| Formula | Symmetry | Case | Method | Remark | Result | experimental value |
|---|---|---|---|---|---|---|
| Ni2CrO2(BO3) | Pbam | - | r²SCAN+U | - | elastic shear modulus 93 GPa; elastic modulus 242 GPa | - |
| Ba2Ti3O8 | C2/m | (31-1) surface | r2SCAN | on (31−1), nearest to Ba and O | energy of dissociatively adsorbed H<sub>2</sub> with adjacent fragments, using the r²SCAN functional 0.78 eV | - |
| LiMn2I6 | P-31m | - | r²SCAN+rVV10 | - | formation energy from the elements -0.83 eV atom⁻¹ | - |
| N<sub>2</sub>OZr<sub>8</sub> (010) surface | C2/m, monoclinic | - | r2SCAN | - | E<sub>surf</sub> 1.92 J/m² | - |
| KCdGeAs2 | P-1 | - | r²SCAN+rVV10 | - | atomic volume 25.9 Å^3/atom | volume 26.13 Å³/atom (173 K, diffraction) |
| RbTbSe2 | R-3m | (10-14) surface | band alignment in G0W0 (on r²SCAN's bands) | 4f levels left out | IP (G0W0, most stable surface) 5.83 eV; G0W0 electron affinity 2.32 eV | - |
| AlGaNi | F-43m, cubic | - | PBEsol | - | formation energy from the elements -0.40 eV atom⁻¹ | - |
| C<sub>4</sub>Nb<sub>5</sub>Zr (100) surface | C2/m, monoclinic | - | LDA | - | E<sub>surf</sub> 2.41 J/m² | - |
| C<sub>2</sub>Sm<sub>2</sub>Te | C2/c, monoclinic | - | r2SCAN | - | formation energy from the elements -0.93 eV atom⁻¹ | - |
| Co<sub>2</sub>Fe<sub>7</sub>Lu<sub>3</sub> (01-15) surface | R-3m, rhombohedral | - | r2SCAN | - | E<sub>surf</sub> 1.99 J/m² | - |
| LiMo3O8 | C2/m | - | r2SCAN | - | atomic volume 13.6 Å^3/atom | - |
| Ga<sub>2</sub>O<sub>4</sub>V | Imma, orthorhombic | - | r²SCAN+U | - | atomic volume 10.4 Å^3/atom | - |
| Na<sub>2</sub>O<sub>7</sub>Ti<sub>3</sub> | P2<sub>1</sub>/m, monoclinic | neutral O vacancy, O-rich | r2SCAN | - | E<sub>form</sub> 5.69 eV | - |
| AuNi<sub>3</sub>Si<sub>6</sub> | R-3m, rhombohedral | - | r2SCAN | - | mass density 6.59 g/cm^3; ΔE vs. competing phases -9 meV atom⁻¹; cohesive energy 4.88 eV atom⁻¹; density of states at the Fermi level 0.15 per eV per atom | - |
| BiPd<sub>2</sub>Te | P-6m2, hexagonal | - | r²SCAN+rVV10 | - | elastic shear modulus 28 GPa; elastic modulus 77 GPa | - |
| AsBa<sub>2</sub>IS<sub>3</sub> | Pnma, orthorhombic | - | G0W0 with spin-orbit coupling | - | theoretical E<sub>g</sub> 4.09 eV | - |
| BeGe<sub>8</sub>Mg<sub>15</sub>N<sub>32</sub>Si<sub>8</sub> | P1, triclinic | - | r²SCANh | - | atomic volume 10.9 Å^3/atom | - |
| Pd5AlP | P4/mmm | (112) surface | r2SCAN | - | E<sub>surf</sub> 1.48 J/m² | - |
| Fe<sub>2</sub>Ir (131) surface | Cmcm, orthorhombic | - | r2SCAN | - | work function φ 4.94 eV | - |
| Ti2TaSn | Cmcm | (110) surface | RPBE | - | RPBE-calculated oxygen adsorption energy ΔE_O* -2.645 eV | - |
| Ge<sub>5</sub>Ti<sub>3</sub>V<sub>3</sub> (010) surface | C2/m, monoclinic | - | PET-MAD, on structures that it relaxed and DFT didn't | on (010), O next to Ti and V, H to Ge and Ti | H<sub>2</sub>O dissociation barrier from the adsorbed state, with energies and relaxed structures from a machine-learned interatomic potential 0.73 eV; transition-state energy for H<sub>2</sub>O dissociation (MLIP energies and geometries) -0.317 eV | - |
| Ag2HgGeS4 | I-42m | - | r2SCAN | - | incompressibility 61 GPa | - |
| GeNbTe6 | Pm | - | r²SCAN+D4 | - | elastic shear modulus 15 GPa; elastic modulus 38 GPa | - |
| Sc4HfN4 | C2/m | - | r2SCAN | - | formation energy from the elements -1.94 eV atom⁻¹ | - |
| AlB<sub>15</sub>Se<sub>16</sub> | Cm, monoclinic | - | r²SCAN+D4 | - | atomic volume 16.8 Å^3/atom | - |
| ScSe<sub>3</sub>Si | P-31m, trigonal | - | r2SCAN | - | net spin moment 0.00 Bohr magnetons per atom | - |
| CuInTi<sub>2</sub> (100) surface | P4/mmm, tetragonal | - | r²SCAN+rVV10 | - | work function φ 3.98 eV | - |
| BaBiCaO<sub>6</sub>Pr | P-1, triclinic | - | r²SCAN+rVV10 | - | mass density 6.58 g/cm^3; ΔE vs. competing phases 66 meV atom⁻¹ | - |
| dolomite-type B<sub>2</sub>BaO<sub>6</sub>Sn | - | - | HSE06 | - | theoretical lowest direct bandgap 6.02 eV; mass density 4.81 g/cm^3; ΔE vs. competing phases -17 meV atom⁻¹ | - |
| TbCu3Te3 | R-3 | - | an optimally tuned hybrid (PBE-based) | 4f levels left out | theoretical direct–fundamental bandgap difference (optimally tuned hybrid functional) 0.54 eV; tuned short-range Hartree–Fock exchange fraction 31.4 %; Wannier function spread (tuning orbital) 3.28 Å² | - |
| Ag<sub>3</sub>Cd<sub>2</sub>Rb | Cmcm, orthorhombic | - | r2SCAN | - | incompressibility 40 GPa | - |
| MgAl(HAsO<sub>4</sub>)(AsO<sub>4</sub>)·2H<sub>2</sub>O | P2<sub>1</sub>, monoclinic | - | HSE06 | - | theoretical E<sub>g</sub> 5.73 eV | - |